## trigonal trimagnesium diantimonide, +0.8% uniaxial strain parallel to [0001]
PBEsol0 results
remark: doubtful: the k-points may have missed a band edge, or a crossing of bands
calculated band gap Eg: 1.29 eV
lab value: unstrained Mg3Sb2 (P-3m1): band gap = 0.82 eV (0 K)

## orthorhombic ordered Sn0.75Si0.25O2 in Cmmm, (100) in-plane biaxial strain of +3%, no out-of-plane cell relaxation
DFT (PBE) results
electron band mass: 0.16 m0

## cubic caesium lead bromide in Pm-3m, uniaxial strain ∥ [110]: +2%, transverse dimensions constant
HSE06@PBE results
calculated band gap Eg: 2.03 eV

## trigonal WMo2 in P-3m1, uniaxial strain ∥ [0001]: +2.4%, transverse dimensions constant
EAM (force field) results
remark: without LO-TO splitting
highest Γ-point phonon frequency: 247 cm⁻¹

## rock-salt ScN in Fm-3m
DFT (PBE) results
density of states N(E) averaged over approximately EF ± 0.2 eV: 0.021 states/eV per atom
VRH shear modulus G: 157.7 GPa
isotropic Young's modulus in the Voigt–Reuss–Hill (VRH) scheme: 374.8 GPa
elastic constant C11: 390.4 GPa
elastic constant C12: 105.7 GPa
elastic constant C44: 168.8 GPa

## hexagonal LaAgO2 in P63/mmc, at 5 gigapascals
BLYP results
remark: without LO-TO splitting
highest Γ-point phonon frequency: 615 cm⁻¹

## tetragonal NbMoAl6 in P4/mmm, at 16 gigapascals
DFT (PBEsol) results
volume: 13.9 Å^3/atom

## germanium-III
DFT (PBE) results
calculated direct gap Eg,dir: 0.278 eV

## WTe2, sheet
HSEsol results
remark: doubtful: the step to a band edge, which was taken from another method's bands, may not hold here
ionization potential (IP): 5.11 eV

## Zn2GaAl3O8 in Cm, -2% uniaxial strain along [001]
HSE06@PBE results
calculated band gap Eg: 4.03 eV

## monoclinic ordered Ga0.25Al0.75N in Cm, ordered Cm structure with 42% unlike-atom pairs
HSE06@PBE results
calculated band gap Eg: 4.86 eV
lab value: Ga0.25Al0.75N (alloy, wurtzite, P63mc): band gap = 5.25 eV (film, 300 K, deep-UV photoluminescence)

## hexagonal zirconium(III) nitride in P63/mmc
DFT (LDA) results
volume: 11.5 Å^3/atom
lab value: ZrN (Fm-3m): volume = 11.99 Å³/atom (diffraction)

## trigonal ordered In0.25Ga0.75Se0.75S0.25 in P3m1, biaxial ε∥ = +0.75%, (0001) plane
PET-OMAD-S+D3(BJ) (machine-learned potential) results
energy difference ΔE with respect to the unstrained lattice: 0.864 meV per atom
mean in-plane stress σ∥ (positive = tensile): 0.798 GPa

## trigonal Mo3Re7 in P3m1, at 7.5 gigapascals
DFT (PBEsol) results
volume: 14.6 Å^3/atom

## rhombohedral Bi5Sb3 in R3m, -0.8% uniaxial strain parallel to [11-20]
DFT (r2SCAN) results
energy difference ΔE with respect to the unstrained lattice: 0.367 meV per atom
uniaxial tensile stress (negative in compression): -0.449 GPa

## cubic perovskite lead(II) zirconate, at 8 gigapascals
DFT (PBEsol) results
lowest zone-center optical phonon frequency (negative if imaginary): -141.0 cm⁻¹

## Sr2HfSnO6 in P4/mmm, on the lattice of Sr2TiSnO6
optB88-vdW results
calculated band gap Eg: 2.96 eV

## anatase hafnium(IV) oxide
DFT (PBEsol) results
volume: 13.8 Å^3/atom
lab value: HfO2 (P21/c): volume = 11.53 Å³/atom (diffraction)

## MoReTe4, nanosheet, uniaxial ε = +2.4% along the shortest lattice translation
DFT (PBEsol) results
vacuum work function: 4.41 eV

## rhombohedral ordered Ge0.25Si0.75 in R3m, at 3 gigapascals
PET-OMAD-S (machine-learned potential) results
volume: 19.9 Å^3/atom

## hexagonal ordered GaSe0.5S0.5 in P-6m2, biaxial ε∥ = -2.4%, (0001) plane
rev-vdW-DF2 results
remark: doubtful
electron band mass: 0.42 m0

## orthorhombic ErHf2Zr in Pmm2
PET-OMat-S (machine-learned potential) results
remark: without LO-TO splitting
highest Γ-point phonon frequency: 152 cm⁻¹

## monoclinic ordered Hf0.4Zr0.6Se2 in C2/m, +1.5% uniaxial strain parallel to [010]
PET-OMAD-S (machine-learned potential) results
energy difference ΔE with respect to the unstrained lattice: 1.974 meV per atom
uniaxial tensile stress (negative in compression): 2.029 GPa

## GaAlAs2 in P1, P1 order
SevenNet-l3i5+D3(BJ) (machine-learned potential) results
total-energy difference E − E(ordered Cm): -0.359 meV per atom